According to DFT (r2SCAN), Sc4Rh3Cu (P4/mmm, No. 123) has a V/N of 16.7 Å³ per atom.

At the DFT (r2SCAN) level, MgIr2Ge2 (P4/nmm) shows a V/N of 17.0 Å³ per atom.

At the DFT (r2SCAN) level, Ir2Ge3 (R-3c) shows a V/N of 18.0 Å³ per atom.

At the r2SCAN+rVV10 level, NiSe4S2Br2 (P-1, No. 2) shows a V/N of 24.9 Å³ per atom.

According to r2SCAN+rVV10, SrYCuTeSe2 (Cmcm, No. 63) has a V/N of 26.6 Å³ per atom.

At the DFT (r2SCAN) level, La2MgZn6 (P-3m1) shows a V/N of 20.6 Å³ per atom.

According to r2SCAN+U, AgCu6VMo5O24 (P1, No. 1) has a V/N of 14.0 Å³ per atom.

At the DFT (r2SCAN) level, Gd6Al2SiS14 (P3, No. 143) shows a V/N of 21.4 Å³ per atom.

According to DFT (r2SCAN), Sr2Ag3 (Cmcm) has a V/N of 28.9 Å³ per atom.

According to DFT (r2SCAN), Au5GeBi (P4/mmm, No. 123) has a V/N of 20.6 Å³ per atom.

At the DFT (r2SCAN) level, SrCaLa14 (P4/mmm, No. 123) shows a V/N of 40.0 Å³ per atom.

At the DFT (r2SCAN) level, TiMnAs (Pnma, No. 62) shows a V/N of 14.6 Å³ per atom.

At the r2SCAN+rVV10 level, C8H10Br2Cl4N6O2Pd (P-1, No. 2) shows a V/N of 13.2 Å³ per atom. In the lab, it shows a volume of 13.76 Å³/atom (295 K, diffraction).

According to DFT (r2SCAN), CaLa2Ir2 (P4/mbm, No. 127) has a V/N of 25.2 Å³ per atom.

According to DFT (r2SCAN), Y3Ge2 (P4/mbm, No. 127) has a V/N of 24.5 Å³ per atom.

At the DFT (r2SCAN) level, Ba8RhPdAg2 (P2/m) shows a V/N of 47.2 Å³ per atom.